Computed values

WC gives In$_2$PdLaSi [Imm2] an average DOS within approximately ±0.2 eV of the Fermi level of 0.266 states/eV per atom.
DFT-r2SCAN gives ZrTiZn4 [F-43m] (+1.5% biaxial strain in the (001) plane) a lowest zone-centre optic mode frequency (negative when imaginary) of 105.0 1/cm.
r2SCAN+rVV10 predicts that Cu$_2$Ni$_3$ [R-3m] (at p = 8 GPa) has a net magnetic moment μ of 0.3 μB per atom.
DFT-HSE06 predicts that CrWCu8 [P2/m] has an average DOS within approximately ±0.4 eV of the Fermi level of 0.385 states/eV per atom and a maximum zone-centre vibrational frequency of the computational cell of 245.7 1/cm.
Experiment gives Al2O3 (R-3c) a volume of 8.50 Å³/atom (diffraction). PET-OMAD-S (machine-learned potential) predicts that aluminium oxide (Al$_2$O$_3$) [R-3] has a volume per atom of 9 A^3/atom.
DFT-r2SCAN predicts that Sc$_2$SbTe [R3m] has a volume per atom of 26 A^3/atom.
DFT-PBEsol predicts that HfRh2Zn [Fm-3m] has an E$_{form}$ of -0.8 eV per atom.
DFT-r2SCAN gives Mg$_4$SSe$_2$Te [P-4m2] an E$_{form}$ of -1.4 eV per atom.
DFT (LDA) predicts that AlZn$_2$Sc$_3$Mg$_3$ [P-62m] has a volume per atom of 19 A^3/atom.
DFT-PBEsol gives calcium peroxide (CaO$_2$) [Immm] (at p = 5 GPa) a lowest zone-centre optic mode frequency (negative when imaginary) of 241.2 1/cm.
DFT (LDA) gives ordered In$_{0.5}$Ga$_{0.5}$S [R3m] (uniaxial [0001] strain of -0.5%) a volume per atom of 23 A^3/atom.
PET-OMAD-S (machine-learned potential) predicts that CuRhMo$_2$ [P4/mmm] (remark: without LO-TO splitting) has a maximum zone-center phonon frequency (no LO-TO splitting) of 224 1/cm.
As measured, ZnSnP2 (chalcopyrite, I-42d) has a band gap of 1.45 eV (300 K, direct, undoped). DFT-HSE06 gives zinc tin phosphide (ZnSnP$_2$) [P-4m2] a calculated direct band gap of 1.400 eV.
SevenNet-0 (machine-learned potential) gives CdCaNH [P6$_3$mc] a volume per atom of 16 A^3/atom.
MS2 predicts that nickel monoboride (NiB) [Cmcm] has an average DOS within approximately ±0.2 eV of the Fermi level of 0.269 states/eV per atom and a mean Fermi velocity ⟨v$_F$⟩ of 4.847 10⁵ m/s.
HISS gives B5P2As2Sb [R3m] a calculated band gap of 1.2 eV.
r2SCAN+D3(BJ) gives ordered Mg$_{0.5}$Cd$_{0.5}$O [R3m] a volume per atom of 14 A^3/atom.
DFT-r2SCAN gives BaAl$_2$SiSn [P3m1] a volume per atom of 27 A^3/atom.
DFT-PBEsol gives Be3Zn2SeTe4 [R3m] (-2.25% uniaxial strain along [11-20]) a lowest zone-centre optic mode frequency (negative when imaginary) of 36.64 1/cm.
DFT-PBEsol predicts that InAlHgSe$_4$ [I-4] has an E$_{form}$ of -0.6 eV per atom.
DFT-r2SCAN gives Heusler SnPd$_2$Hf (in the TiPd$_2$Sn lattice) an average DOS within approximately ±0.2 eV of the Fermi level of 0.359 states/eV per atom and a mean Fermi velocity ⟨v$_F$⟩ of 5.860 10⁵ m/s.
mBJ gives AcSr$_2$NaTe$_3$Se [Pm] a calculated band gap of 1.9 eV.
MACE-MPA-0 (machine-learned potential) gives Y3Ir2CuAl3 [P-62m] (remark: without LO-TO splitting) a maximum zone-center phonon frequency (no LO-TO splitting) of 263 1/cm.
DFT-r2SCAN gives Hg$_2$Cd$_4$S$_3$Te$_3$ [Cm] a calculated band gap of 0.2 eV.